Computed values

DFT-PBEsol predicts that the (110) surface of RuPtNi2 (P4/mmm) (5.6 Å film) has a surface energy of 2.73 J/m2.

DFT-PBEsol gives Y<sub>6</sub>Sc<sub>6</sub>ON<sub>11</sub> (C2, no. 5) (dopant pair: middle) (remark: doubtful: the reference from which the result counts may be unsound) an interaction energy of the pair (negative for attraction) of 0.362 eV.

sX-LDA gives a film with its surfaces parallel to the (100) planes of SrS<sub>3</sub> (approx. thickness 13 Å, O instead of the outermost S) (remark: doubtful: the cells may differ in a second way, such as a distortion that only some of them made, so their differences needn't come from the stated change) an electron affinity of 2.93 eV.

DFT-r2SCAN gives a neutral Ti vacancy in Ti2CrCo (P4/mmm) (32-atom cell) a density of states within about 0.4 eV of the Fermi level of 0.734 states/eV per atom, a spin polarisation near the Fermi level of -37.21 %, a net spin moment of the cell of 14.55 μB and a largest spin moment on one atom of 2.159 μB.

DFT-HSE06 predicts that the (010) surface of Li3TaO4 (C2/m) (4.6 Å film) has a calculated band gap of 2.47 eV. When bulk Li3TaO4 (alloy, Fm-3m) is measured, the band gap is 4.65 eV.

DFT-r2SCAN gives a sulfur atom occupying a tellurium lattice site (S<sub>Te</sub>) (site 1 of 6) in TiMo<sub>3</sub>Se<sub>2</sub>Te<sub>6</sub> (P3m1, no. 156) (1 out of 18) (remark: doubtful: it includes the strain energy of another functional's geometry) a substitution energy of -0.92 eV.

DFT-PBEsol gives a germanium atom occupying a gallium lattice site (Ge<sub>Ga</sub>) in Ta<sub>4</sub>ZnGaC<sub>2</sub> (P-6m2, no. 187) (1 out of 4) a density of states within about 0.4 eV of the Fermi level of 0.375 states/eV per atom.

DFT-r2SCAN predicts that Nb11W5 (Pm-3m) has a density of states within about 0.4 eV of the Fermi level of 0.975 states/eV per atom.